With LDA, we obtain for a neutral vacant Mg site (site 3 of 4) in MgZnO2 (Cm) (32-site supercell) a net μ_spin per cell of 2 Bohr magnetons and a maximum atom-resolved spin moment of 0.433 Bohr magnetons.

With GGA-PBE, we obtain for the Ni6SiSe2(100) surface (I4mm) (3.5 Å thick layer) (remark: doubtful: it includes the strain energy of another functional's geometry) an E_surf of 1.35 J/m².

Calculations on the (010) surface of GeSe2 (Fdd2) (21.3 Å film) with LDA yield a theoretical E_g (direct) of 1.358 eV. Measurements on bulk GeSe2 (P21/c) find a band gap of 2.5 eV (crystalline).

With r²SCAN, we obtain for cubic perovskite KNbO3 a theoretical E_g of 1.93 eV.

Calculations on the beta-NaFeO2-type LiInSe2(010) surface (8.6 Å thick layer) with PBE0@PBE yield an electron affinity χ of 3.63 eV.

Calculations on a Ge substitutional on Sb in In2AlAs2Sb (P3m1) (substituted fraction x = 1/4) with GGA-PBEsol (remark: doubtful: the moment doesn't fit the electron count, so bands are partly filled on this k-mesh) yield a net μ_spin per cell of 0.609 Bohr magnetons and a maximum atom-resolved spin moment of 0.078 Bohr magnetons.

Calculations on the ε-TaN(10-10) surface (P-62m) (16.5 Å thick layer) with GGA-PBEsol yield a DOS within ~0.2 eV of E_F of 0.237 states/eV per atom.

Calculations on the LaNbO4(001) surface (I41/a) (5.7 Å thick layer) with GGA-PBE yield an electron affinity χ of 2.55 eV.

With PBEsol+D3(BJ), we obtain for a neutral Li-on-Si antisite defect in Li2SiO3 (Cmc21) (36-site supercell) a theoretical largest E_g near the Fermi energy of 4.463 eV and a theoretical E_LUMO − E_HOMO of 0.023 eV.

Calculations on D022 TaAl3 (I4/mmm) with GGA-PBE yield a DOS within ~0.4 eV of E_F of 0.193 states/eV per atom.

Calculations on a neutral vacant Ru site in RuPdSi4 (R-3m) (24-atom supercell, elemental reference states) with r²SCAN yield an energy of formation of 1.75 eV.

With GGA-PBE, we obtain for the HfTiO4(001) surface (C2/m) (13.1 Å thick layer) an electron affinity χ of 3.50 eV.

Calculations on a neutral S-on-Br antisite in demicheleite-(Br) (BiSBr) (Pnma) (24-atom cell) with r2SCAN+D4 yield a theoretical largest E_g near the Fermi energy of 1.327 eV and a theoretical E_LUMO − E_HOMO of 0.778 eV. Experiment gives undoped BiSBr (Pnma) an optical gap of 1.96 eV (optical absorption).

Calculations on In4Ga2P3As3 (Cm) with r²SCAN yield a ΔH_f of -0.38 eV atom⁻¹.

With r²SCAN, we obtain for the (11-20) surface of CdPbSTe (R3m) (8.4 Å film) an E_surf of 0.22 J/m².

With LDA, we obtain for LiCu (P4/mmm) a c-axis resistivity scaling figure of merit (ρ_0λ) of 8.923 10⁻¹⁶ Ω m².

Calculations on MgScGaO4 (R3m) with GGA-PBE yield a ΔH_f of -2.69 eV atom⁻¹.

Calculations on a neutral vacant Si site in β-Si3N4 (P63/m) (28-site supercell) with PBE+D3 yield a theoretical largest E_g near the Fermi energy of 3.280 eV and a theoretical E_LUMO − E_HOMO of 0.000 eV. Experiment gives undoped Si3N4 (amorphous) a band gap of 5.0 eV (approximate value).

With GGA-PBEsol, we obtain for SnSi5C6 (P3m1) a cell parameter a of 3.158 angstrom and a length of lattice vector c of 15.59 angstrom.

With GGA-PBEsol, we obtain for Co substituting for Os in ThOs2Si2 (I4/mmm) (1 in 10) a substitution energy of -0.16 eV.

With GGA-PBEsol, we obtain for the Ga2AlAsSb2(100) surface (Imm2) (8.5 Å thick layer) an ionisation energy of 4.70 eV.

With SevenNet-l3i5+D3(BJ) (machine-learned potential), we obtain for a F substitutional on S (site 2 of 2) in AlPS4 (P222) (substituted fraction x = 1/16) a substitution energy of -2.21 eV.

Calculations on the ZnP2O6(001) surface (C2/c) (9.5 Å thick layer) with GGA-PBE yield an E_surf of 0.94 J/m².

Calculations on the β-NaS(11-20) surface (P63/mmc) (8.9 Å thick layer) with PET-MAD-S 1.6 (machine-learned potential) yield an E_surf of 0.48 J/m².

With r2SCAN+D3(BJ), we obtain for W4S5Se3 (Pm) a theoretical largest E_g near the Fermi energy of 1.065 eV and a theoretical E_LUMO − E_HOMO of 1.065 eV.

With GGA-PBEsol, we obtain for the Hf2TiN3(100) surface (C2/m) (6.6 Å thick layer) an electron work function of 2.54 eV.

With r²SCAN, we obtain for a Si substitutional on In in Sc2InN3 (P-3m1) (biaxial ε_∥ = +3% in (0001) ({111} in cubic indices), 1/4 substitution) a substitution energy of 0.79 eV.

With MACE-MPA-0 (machine-learned potential), we obtain for Cu3TaSe2S2 (Cmm2) a mixing enthalpy with respect to P-43m Cu3TaSe4 and P-43m Cu3TaS4 of -1.829 meV atom⁻¹.

With revPBE, we obtain for the rock-salt NiO(001) surface (12.6 Å thick layer) (remark: not the ground state) a theoretical E_g of 0.00 eV. In experiments on bulk NiO (rocksalt, Fm-3m), the band gap is 3.8 eV (reflectance).

With GGA-PBE, we obtain for Ga4Al3InN8 (R-3m) a mixing enthalpy with respect to R-3m GaInN2 and R-3m GaAlN2 of 64.52 meV atom⁻¹.

With r2SCAN+D3(BJ)-ATM+SOC, we obtain for Au2Cu2In3Sn (P3m1) a DOS within ~0.4 eV of E_F of 0.372 states/eV per atom.

Calculations on ScHfZr2N (Cmc21) with GGA-PBEsol (remark: doubtful: the average over energy may be far from the value at the Fermi level itself, and can even change the other way) yield a DOS within ~0.4 eV of E_F of 0.692 states/eV per atom.